Computed values

Task: estimate the PBE+D3(BJ) result for ReSSe (R3m).
Answer: calculated density 9.172 g/cc, mean nearest-neighbor separation 2.436 Å, unit-cell parameter a 3.123 Å, unit cell dimension c 19.11 Å and mean distance between the rhenium site and the 6 closest atoms 2.472 Å

Task: estimate the MACE-MPA-0 (machine-learned potential) result for TiSiO4 (P321).
Answer: formation energy from the elements -3.05 eV per atom

Task: estimate the PBE+U result for cubic PbTiO3 (Pm-3m) (started as Pmmm).
Answer: Debye temperature from elastic wave velocities 494.6 K
In experiments on PbTiO3 (P4mm), the Debye temperature is 337 K (polycrystal, calorimetric, specific heat).

Q: What does PBE+D3(BJ) give for HfSeTe (P3m1) (at 2 GPa)?
A: The unit-cell parameter a is 3.736 Å, the unit cell dimension c is 6.224 Å, the calculated density is 8.499 g/cc, the mean nearest-neighbor separation is 2.717 Å and the mean distance between the hafnium site and the 6 closest atoms is 2.753 Å.